TlCaI₃ (space group Pnma, orthorhombic)
functional: r²SCAN+rVV10
ρ: 5.36 g/cm3
ΔE vs. competing phases: 6 meV/atom
cohesive energy: 3.19 eV atom⁻¹

BaOs₂Si₂ (001) surface (space group I4/mmm, tetragonal)
functional: GGA-PBE
surface formation energy: 0.8 J/m^2

SiO2: α-quartz with 1 O and 3 H added, and 1 Si removed, structure ae33c9
functional: our DFT code (PBEsol)
energy relative to the initial configuration: -11.56 eV

SrMo2N3 (space group R3m)
functional: a learned potential, which relaxed it where DFT didn't
V (MLIP-relaxed): 11.41 Å^3/atom
formation energy (MLIP relaxation, no DFT): -0.480 eV atom⁻¹
ML-potential energy above competing phases at the potential's own optimised structure: 208 meV/atom

PdInCl₇ (space group C2/m, monoclinic)
functional: r²SCAN+rVV10
net magnetization: 0.0 μB per atom

BAs grown in a hydrogen ambient (10^−1 bar, 850 °C, anion share 0) with Si at a doping level of 10^17.45 cm⁻³ and given a post-growth anneal at 600 °C
functional: VASP (PBEsol with hybrid band edges)
log10 of the hole concentration in cm⁻³: 17.36
acceptor ionisation energy: 0.0461 eV
log10 of the compensating charge density in cm⁻³: 12.4
dopant chemical potential relative to saturation: -0.591 eV

lutetium oxybromide (001) surface (space group P4/nmm, tetragonal)
functional: band alignment in G0W0 (on r²SCAN's bands)
G0W0 ionization potential: 8.67 eV
E_vac − E_CBM (G0W0, most stable face): 2.29 eV

Ga-doped (10^19.85 cm⁻³) SiGe with x_Ge = 35% and a growth temperature of 900 °C
functional: VASP (PBEsol with hybrid band edges)
log10 of the hole concentration in cm⁻³: 19.85
log10 concentration at the solubility limit (at./cm³): 20.02
dopant chemical potential relative to saturation: -0.0869 eV

CuInSe₂ containing 10^17.2 Zn atoms/cm³, grown at 850 °C, anion richness 1 (0 = anion-poor, 1 = anion-rich) and copper share 1
functional: VASP (PBEsol with hybrid band edges)
remark: in holes, at the solubility limit
log10 of the doping limit per cubic centimeter: 15.11

AsSeI (space group P6₃mc, hexagonal)
functional: vdW-DF3-opt2
V/N: 29 Å^3/atom
lab value: AsSeI (P21/c): volume 30.09 Å³/atom (diffraction)

Si: silicon with 1 Cu and 2 H added, and 1 Si removed, in charge state −1, structure f87fcd
functional: our DFT code (PBEsol)
energy relative to the initial configuration: 0.68 eV

P on Ge(111) at +0.5% strain
functional: VASP (PBE)
grafting energy (ΔE_graft): 0.844 eV per site
ionization potential: 5.32 eV
electron affinity (EA): 5.26 eV

BaSrTi2O6 (space group R3m)
functional: r2SCAN meta-GGA
computed electronic band gap: 2.6 eV
lab value: BaSrTi2O6 (alloy, Pm-3m): band gap 3.46 eV (film, optical absorption edge)

perovskite-type CeRh₃B
functional: r2SCAN meta-GGA
remark: the magnetic order is undecided
net magnetization: 0.0 μB per atom

Lu4Mg8H (space group Cm), no spin
functional: r2SCAN meta-GGA
ΔE_f: -0.1 eV atom⁻¹

potassium permanganate (space group I4̄2m, tetragonal)
functional: r²SCAN+U
ρ: 2.48 g/cm3
lab value: KMnO4 (orthorhombic, Pnma): density 2703 kg/m³, or 2.703 g/cm³ (298 K)